We ran HSE on half-Heusler HfPtGe [No. 216] (uniaxial strain ε = +2.4% along [001]) and found that its lowest optical phonon at the zone centre (negative if imaginary) is 166.2 cm⁻¹.

When full-Heusler LiRh2Si is calculated with r²SCAN, the density of states within about 0.2 eV of the Fermi level is 0.228 states/eV per atom and the mean Fermi velocity is 9.434 10⁵ m/s.

We ran DFT-LDA on RbKLi2Se2 [No. 99] (under biaxial strain of -1.5% in the (110) plane) and found that its energy relative to the unstrained cell is 2.260 meV/atom and its mean in-plane stress, positive in tension is -1.064 GPa.

We ran PET-OMAD-S (machine-learned potential) on La2AlSi2 [No. 71] and found that its shear modulus (Hill average) is 37.65 GPa, its Young's modulus (Hill average) is 95.40 GPa, its Poisson's ratio (Hill average) is 0.267, its longitudinal speed of sound in a polycrystal is 4.710 km/s, its transverse speed of sound in a polycrystal is 2.656 km/s and its elastic Debye temperature is 311.8 K.

When Nb4CuAl [No. 97] is calculated with GGA-PBEsol, the elastic constant C33 is 263.9 GPa, the elastic constant C44 is 102.7 GPa, the Poisson's ratio (Hill average) is 0.301, the longitudinal speed of sound in a polycrystal is 6.037 km/s, the transverse speed of sound in a polycrystal is 3.223 km/s and the elastic Debye temperature is 422.5 K.

When KGaS2 [No. 15] is calculated with r²SCAN, the mean electronic relative permittivity is 3.619 and the long-wavelength refractive index (mean over directions) is 1.903.

When CaZn3Al [No. 107] is calculated with GGA-PBEsol (remark: without LO-TO splitting), the highest zone-center phonon frequency is 306 cm⁻¹.

When Mo2N [No. 162] is calculated with r²SCAN, the formation energy is -0.3 eV per atom. In experiments on Mo2N (phase not stated), the formation enthalpy is -19.5 kcal/mol (298.15 K, combustion calorimetry).

When LiNa2BiBr6 [No. 146] is calculated with r2SCAN+D3(BJ)-ATM, the calculated smallest direct gap is 3.914 eV.

We ran GGA-PBEsol on BaBiAsO6 [No. 149] (constrained to the SrBiAsO6 lattice) and found that its lowest optical phonon at the zone centre (negative if imaginary) is 73.59 cm⁻¹, its mean electronic relative permittivity is 4.308, its long-wavelength refractive index (mean over directions) is 2.075 and its birefringence (extraordinary less ordinary index) is -0.309.

We ran DD-r2SCANH on In2GaAlP4 [P3m1] and found that its calculated smallest direct gap is 1.720 eV.

When B2 MgLa [No. 221] is calculated with PET-OMAD-S (machine-learned potential), the elastic constant C11 is 32.69 GPa, the elastic constant C12 is 33.76 GPa and the elastic constant C44 is 27.82 GPa.

When RbHS [No. 63] (P = 3 GPa, initial space group Cmcm) is calculated with GGA-PBEsol, the volume is 21 Å³ per atom.

When In5GaSb6 [No. 157] is calculated with SCAN (remark: doubtful: it includes the strain energy of another functional's geometry), the formation energy is -0.2 eV per atom.

We ran DFT-LDA on Mg5CdS2Se4 [No. 1] and found that its hole mass (harmonic mean over directions) is 0.463 m_e.

We ran DFT-LDA on BaSr3Co2Pd2N2 [No. 69] and found that its density of states within about 0.4 eV of the Fermi level is 0.482 states/eV per atom.

We ran MACE-MPA-0 (machine-learned potential) on In4As2NP [No. 8] (uniaxial strain ε = +2% along [001]) and found that its energy relative to the unstrained cell is 2.135 meV/atom and its uniaxial stress, positive in tension is 1.402 GPa.

We ran r2SCAN+D3(BJ)-ATM on CsIrSe2 [No. 164] and found that its volume is 26 Å³ per atom.

When Ga2NAs [No. 115] (+1.5% shear, axes [110] and [001]) is calculated with r²SCAN (remark: without LO-TO splitting), the highest zone-center phonon frequency is 520 cm⁻¹.

We ran PET-OMAD-S (machine-learned potential) on W2TiC3 [No. 139] and found that its formation energy is -0.3 eV per atom.

When TaCuSn [No. 194] is calculated with GGA-PBEsol (remark: without LO-TO splitting), the highest zone-center phonon frequency is 207 cm⁻¹.

We ran PET-OMAD-S (machine-learned potential) on NbPtGa [F-43m] and found that its formation energy is -0.6 eV per atom.

When Mg5Se4Te [R3m] is calculated with TASK, the mean electron effective mass is 0.26 electron masses.

We ran SevenNet-l3i5 (machine-learned potential) on MgNbRuNi [No. 216] and found that its formation energy is -0.3 eV per atom.

When V3GaO8 [No. 8] (uniaxial strain ε = -3.6% along [010]) is calculated with GGA-PBEsol, the net magnetic moment is 0.2 μB per atom.

We ran LAK on PbMg2ZnSeTe3 [No. 38] (remark: doubtful: it includes the strain energy of another functional's geometry) and found that its formation energy is -0.6 eV per atom.

We ran SCAN+rVV10 on NOIF4 [No. 108] (under an applied pressure of 3 GPa) and found that its calculated smallest direct gap is 1.185 eV.

When ordered CdCl1.5Br0.5 [No. 25] is calculated with PET-OMat-S+D3(BJ) (machine-learned potential), the formation energy is -1.2 eV per atom.

When alpha-quartz GeO2 [P3121] (-1.5% biaxial strain in the (0001) plane) is calculated with GGA-PBEsol, the volume is 13 Å³ per atom. As measured, unstrained GeO2 (P3221) has a volume of 13.53 Å³/atom (diffraction).

When Be2Zn3S4Te [No. 160] is calculated with GGA-PBEsol, the elastic constant C13 is 41.00 GPa, the elastic constant C33 is 155.6 GPa, the elastic constant C44 is 33.75 GPa, the Poisson's ratio (Hill average) is 0.281, the longitudinal speed of sound in a polycrystal is 5.564 km/s and the transverse speed of sound in a polycrystal is 3.072 km/s.

When TiV2N [No. 129] is calculated with SCAN, the density of states within about 0.2 eV of the Fermi level is 0.749 states/eV per atom.

When CdSnSb2 [I-42d] (-2.4% biaxial strain in the (100) plane) is calculated with GGA-PBEsol, the lowest optical phonon at the zone centre (negative if imaginary) is 25.84 cm⁻¹.